Calculated properties

Q: What does r²SCAN+rVV10 give for Sb₈Te₃ (space group R-3m)?
A: The E_form is -0.06 eV/atom.

Task: estimate the r2SCAN result for CaCd2As2 (space group P-3m1).
Answer: me* 0.10 mₑ

Q: What does PBEsol give for B2 thorium monoselenide?
A: The intrinsic resistivity at 300 K is 5.0 μΩ·cm.

Task: estimate the r2SCAN result for PtMn₃ (space group P-4m2).
Answer: E_form -0.47 eV/atom

Task: estimate the r2SCAN result for AgRhTi₄ (space group P4/mmm).
Answer: plasma energy ħω_p (r2SCAN) 3.39 eV, electrical resistivity of a square nanowire 8 nm wide at room temperature (r2SCAN) 36.9 μΩ·cm, Ziman resistivity ρe-ph at T = 77 K (r²SCAN) 3.33 μΩ·cm, temperature coefficient of the phonon-limited resistivity at room temperature in r2SCAN 0.37 % per K, τ_Drude (300 K, r2SCAN) 17.6 fs and resistivity anisotropy ρ_max/ρ_min (r2SCAN) 1.92

Task: estimate the r2SCAN result for Rb₃TeF (space group Pm-3m).
Answer: E_form -1.91 eV/atom

Q: What does r²SCAN+rVV10 give for MgCs₄P₂ (space group R-3m)?
A: The net spin moment is 0.00 μB per atom.

In the lab, Mg2B2O5 (P-1) shows a static permittivity of 6.6 (polycrystal, 97% dense, dielectric resonator).
Q: What does r²SCAN+rVV10 give for magnesium pyroborate (Mg₂B₂O₅) (space group P-1)?
A: The ε(0) is 6.6.

Q: What does r2SCAN give for La2Cu2Cd (space group P4/mbm)?
A: The E_form is -0.25 eV/atom.

Task: estimate the LDA result for LiMg2Ir (space group Fm-3m).
Answer: cell volume per atom 15.1 Å3/atom

Q: What does r2SCAN give for ZnLa₂O₄ (space group Cmce) (remark: without LO-TO splitting)?
A: The highest-frequency Γ mode without LO–TO splitting is 672 cm⁻¹.

Q: What does HSE06 give for KDyTi2O6 (space group Pmc21) (remark: 4f levels left out)?
A: The theoretical direct gap Eg^dir is 4.31 eV.

Task: estimate the r²SCAN+rVV10 result for ZrNiAl-type RuScSi.
Answer: highest ⁴⁵Sc NQR frequency 1.23 MHz

Task: estimate the isotropic Eliashberg theory in PBEsol result for AuLi₃H (space group Pm-3m).
Answer: isotropic Migdal–Eliashberg critical temperature 0.4 K

Task: estimate the r2SCAN result for WMgB₄ (space group Immm).
Answer: cell volume per atom 8.8 Å3/atom

Q: What does a calculation of effective masses (r²SCAN on HSE06's structure, without spin-orbit coupling) give for Ca3PbO4 (space group Pm-3m)?
A: The average hole effective mass is 0.15 mₑ, the m*_DOS,e is 1.79 mₑ, the minimum directional electron effective mass is 0.78 mₑ, the maximum directional electron effective mass is 0.78 mₑ, the CB to CB+1 separation ΔE at the CBM k-point is 0.00 eV and the density of states effective mass of holes mdh is 0.14 mₑ.

Q: What does r2SCAN give for PdThAs₂ (space group P4/nmm)?
A: The cell volume per atom is 20.8 Å3/atom.

Task: estimate the PBEsol result for MgAg4Cd3 (space group R-3m).
Answer: cell volume per atom 18.1 Å3/atom

Q: What does r2SCAN give for Ga₃CdSb₄ (space group P-43m)?
A: The net spin moment is 0.00 μB per atom.

Q: What does r2SCAN give for Ga₂La₂I (space group P-6m2)?
A: The net spin moment is 0.00 μB per atom.

Q: What does r²SCAN, from the Fermi surface give for Sn₄Rh (space group P3₁21)?
A: The mean plasma frequency is 2.27 eV.

Q: What does r²SCAN+rVV10 give for BiPdTh (space group F-43m)?
A: The ρ_calc is 11.35 g/cm³, the decomposition energy ΔEd (compound minus competing phases) is 132 meV/atom, the cohesive energy is 5.25 eV/atom and the DOS at EF is 0.77 per eV per atom.

Q: What does PBEsol with the coupling to phonons give for BeCuLi₄Ge₂ (space group P-6m2)?
A: The γ is 3.82 mJ/(mol K²).

As measured, AgTlS (Pnma) has a formation enthalpy of -72.91 kJ/mol (298 K, EMF).
Q: What does HSE06+D3 give for AgTlS (space group Pnma)?
A: The E_form is -0.24 eV/atom.

Task: estimate the DD-r²SCANH with spin-orbit coupling result for LaICl2 (space group P21/m).
Answer: theoretical energy gap 4.70 eV

Task: estimate the r2SCAN result for RbCdScTe3 (space group Cmcm).
Answer: net spin moment 0.00 μB per atom

In the lab, YN (Fm-3m) shows a formation enthalpy of -71.5 kcal/mol, or -1.55 eV/atom (fcc, 298 K).
Q: What does PBEsol give for B1 yttrium nitride?
A: The E_form is -1.85 eV/atom.

Task: estimate the r2SCAN result for hexagonal InGaO3 (space group P63/mmc).
Answer: clamped-ion dielectric permittivity ε(∞) 4.07

Q: What does PBEsol give for PdAsS (space group P2₁3)?
A: The net spin moment is 0.00 μB per atom.

Task: estimate the r2SCAN result for BiCuO2 (space group P21/m) (remark: without LO-TO splitting).
Answer: highest-frequency Γ mode without LO–TO splitting 640 cm⁻¹

Measurements on Rh3Ti (Pm-3m) find a volume of 13.96 Å³/atom (diffraction).
Q: What does r2SCAN give for Rh₃Ti (space group Pm-3m)?
A: The cell volume per atom is 13.9 Å3/atom.

Q: What does r2SCAN give for barium titanium sulfide (BaTiS₃) (space group Cmc2₁)?
A: The net spin moment is 0.00 μB per atom.